Calculated properties

r2SCAN+rVV10 predicts that SrCuSn2Se4 (Cmcm) has an average Bader charge of Sr of 1.52 e, an average Bader charge of Cu of 0.37 e, an average Bader charge of Sn of 1.04 e and an average Bader charge of Se of -0.99 e.
r2SCAN+U+rVV10 gives Co2AgTlBr6 (C2/c) an absolute value of the nuclear quadrupole coupling constant of cobalt of 6.81 MHz and a highest nuclear quadrupole resonance frequency of cobalt of 1.43 MHz.
r2SCAN+rVV10 gives Sc(NO3)3·5H2O (P-1) a volume per atom of 9.5 Å3/atom. In the lab, it shows a volume of 10.17 Å³/atom (173 K, diffraction).
r2SCAN shifted to the HSE06 gap gives gudmundite (FeSbS) a calculated energy difference ΔE (absorption onset minus band gap) of 0.43 eV, a direct optical absorption onset E_onset at 10 μm⁻¹ of 1.86 eV, an α at 589 nm (direct transitions only) of 20 per μm and a photovoltaic efficiency limit of a 0.5 μm film from direct optical transitions of 20.1 %.
r²SCAN gives Gd(SeO4)Cl (C2/m) a NN Se–O separation of 1.62 angstrom, a NN Gd–O separation of 2.34 angstrom and a NN Gd–Cl separation of 2.71 angstrom.
r2SCAN+rVV10 predicts that bischofite (MgCl2·6H2O) has a volume per atom of 9.6 Å3/atom. When it is measured, the volume is 10.11 Å³/atom (diffraction).
r2SCAN+U+rVV10 shifted to the HSE06 gap gives TiTlNa2Cl6 (P1) a calculated energy difference ΔE (absorption onset minus band gap) of 0.15 eV, a direct optical absorption onset E_onset at 10 μm⁻¹ of 4.70 eV, an α at 589 nm (direct transitions only) of 0.00 per μm and a photovoltaic efficiency limit of a 0.5 μm film from direct optical transitions of 2.8 %.
r²SCAN predicts that Al2BaSb2O7 (R32) has a 5p-projected electron count per Sb site in the occupied bands of 1.6, an occupied Sb 5p band center relative to the valence band maximum of -3.05 eV, a 2p-projected electron count per O site in the occupied bands of 5.2 and an occupied O 2p band center relative to the valence band maximum of -2.48 eV.
HSE gives BaLi2SbH (Cmcm) a calculated lowest direct bandgap of 1.26 eV, a calculated electronic band gap E_g with SOC included of 1.16 eV and a calculated smallest same-k valence-to-conduction gap with SOC of 1.16 eV.
r²SCAN gives Mo6BaSe6 (P-6) an average Bader charge of Ba of 1.46 e, an average Bader charge of Mo of 0.64 e and an average Bader charge of Se of -0.89 e.
r²SCAN predicts that Cu2YNaSb2 (P-3m1) has a C_abs/V of a small sphere in water (400–700 nm) of 13 μm²/μm³ and a C_abs/V of a small sphere in water (700–1350 nm) of 2.7 μm²/μm³.
r²SCAN predicts that Ba3As2P4O16 (C2/c) has a volume per atom of 15.0 Å3/atom.
r2SCAN+rVV10 predicts that NpFr2S3 (C2/c) has a Np spin moment magnitude (with SOC) of 2.66 Bohr magnetons and a net spin moment with SOC of 2.87 μB per formula unit.
r2SCAN shifted to the HSE06 gap gives Cs3SrPb2F9 (P-3m1) a direct optical absorption onset E_onset at 1 μm⁻¹ of 5.37 eV, a calculated energy difference ΔE (absorption onset minus band gap) of 0.10 eV, a direct optical absorption onset E_onset at 10 μm⁻¹ of 5.46 eV, an α at 589 nm (direct transitions only) of 0.00 per μm and a photovoltaic efficiency limit of a 0.5 μm film from direct optical transitions of 0.0 %.
r²SCAN gives Co5Hf6 (Immm) a 5d-projected electron count per Hf site in the occupied bands of 3.1, a barycentre of the filled part of the Hf 5d band referenced to the Fermi energy of -2.46 eV, a 3d-projected electron count per Co site in the occupied bands of 7.8 and a barycentre of the filled part of the Co 3d band referenced to the Fermi energy of -2.42 eV.
r²SCAN gives Hf2O9As2 (C2/m) a m*_h,b of 1.9 mₑ, a hole effective mass at 10 degrees from the crystallographic c direction of 7.0 mₑ and a hole effective mass at 10° from the a* axis of 17 mₑ.